crystal; symmetry; case; method; remark; highest optical phonon frequency at Γ [cm^-1]; expt.
ordered In1.5Al0.5O3; P-6m2; -0.8% [11-20] uniaxial strain; DFT-r2SCAN; without LO-TO splitting; 762; -
Nb2VRh; P4/mmm; +1.5% (001) biaxial strain; SG4; without LO-TO splitting; 272; -
L21 ZrAu2In; -; -; WC; without LO-TO splitting; 143; -
Hf3Sc2Zn; P4/mmm; -; DFT-PBEsol; without LO-TO splitting; 187; -
ZnSiN2; I-42d; -; PET-OMAD-S (machine-learned potential); without LO-TO splitting; 870; -
Li2CaOS; P4/mmm; -; SevenNet-l3i5 (machine-learned potential); without LO-TO splitting; 473; -
In2Al2NP3; Amm2; -4.5% (001) biaxial strain, out-of-plane dimension fixed; MACE-MPA-0+D3(BJ) (machine-learned potential); without LO-TO splitting; 680; -
NaBiSTe; R3m; -; DFT-PBEsol; without LO-TO splitting; 200; -
3R-Lu2CCl2; -; pressurized to 3 GPa; HSE06+D3(BJ); without LO-TO splitting; 585; -
Sr2SbI; R-3m; -; DFT-PBEsol; without LO-TO splitting; 136; -
CuGa2AsS2; I-4m2; -1% [100] uniaxial strain; PET-MAD-S 1.6+D3(BJ) (machine-learned potential); without LO-TO splitting; 345; -
GaSbSSe3; P1; -; DFT-PBEsol; without LO-TO splitting; 338; -
PdAuAgIn2; P3m1; same cell size and shape as NiAuAgIn2; DFT-PBEsol; without LO-TO splitting; 198; -
YHf2N3; P-3m1; +2% [0001] uniaxial strain, lateral dimensions fixed; DFT-PBEsol; without LO-TO splitting; 516; -
CoCuTi2; Imm2; -; EAM (force field); without LO-TO splitting; 300; -
aluminum nitride; R3m; +1.6% [0001] uniaxial strain; DFT-PBEsol; without LO-TO splitting; 829; AlN (F-43m): highest zone-centre phonon 646 cm⁻¹ (film, infrared spectroscopic ellipsometry)